First-principles data

Q: What does DFT-PBE give for orthorhombic ordered Zr0.25Ti0.75O2 (Cmmm)?
A: The atomic volume is 11 Å³/atom.

In experiments on Ca2SnO4 (Pbam), the volume is 13.02 Å³/atom (diffraction).
Q: What does MACE-MPA-0 (machine-learned potential) give for Ca2SnO4 (Pbam)?
A: The atomic volume is 14 Å³/atom.

Experiment gives CsCdCl3 (Pm-3m) a volume of 28.12 Å³/atom (diffraction).
Task: estimate the DFT (LDA) result for cubic cesium cadmium trichloride (Pm-3m).
Answer: atomic volume 27 Å³/atom

Q: What does EAM (force field) give for orthorhombic TaW3 (Cmmm)?
A: The atomic volume is 16 Å³/atom.

Experimentally, Cs2SiF6 (Fm-3m) has a volume of 19.52 Å³/atom (diffraction).
Q: What does vdW-DF2 give for cubic cesium silicofluoride (Fm-3m)?
A: The atomic volume is 20 Å³/atom.

Task: estimate the PET-OMat-S (machine-learned potential) result for tetragonal CaIn (I4/mmm).
Answer: atomic volume 29 Å³/atom

Measurements on MoCo2B4 (Immm) find a volume of 8.34 Å³/atom (diffraction).
Task: estimate the PET-OMat-S (machine-learned potential) result for orthorhombic MoCo2B4 (Immm).
Answer: atomic volume 8 Å³/atom

Q: What does DFT-PBEsol give for monoclinic Y2ScGaN4 (C2/m)?
A: The atomic volume is 13 Å³/atom.

Task: estimate the DFT-PBE result for rhombohedral CSi3 (R3m).
Answer: atomic volume 15 Å³/atom

Q: What does PET-OMAD-S+D3(BJ) (machine-learned potential) give for monoclinic Al3In5Ga2As10 (Pm)?
A: The atomic volume is 25 Å³/atom.

Q: What does DFT-PBEsol give for GaInAsSb (R3m)?
A: The atomic volume is 29 Å³/atom.

Task: estimate the DFT-PBE result for rhombohedral ordered Sn0.75Si0.25O2 (R-3).
Answer: atomic volume 10 Å³/atom

When Cd2SnO4 (Pbam) is measured, the volume is 12.51 Å³/atom (diffraction).
Task: estimate the DFT-PBE result for Sr2PbO4-type dicadmium stannate.
Answer: atomic volume 13 Å³/atom

Q: What does DFT (LDA) give for orthorhombic disodium trisulfide (Cmc21)?
A: The atomic volume is 20 Å³/atom.

Task: estimate the DFT-PBE result for tetragonal ordered InSb0.5As0.5 (P-4m2).
Answer: atomic volume 33 Å³/atom

Q: What does MACE-MPA-0 (machine-learned potential) give for Au3CdPb (P3m1)?
A: The atomic volume is 23 Å³/atom.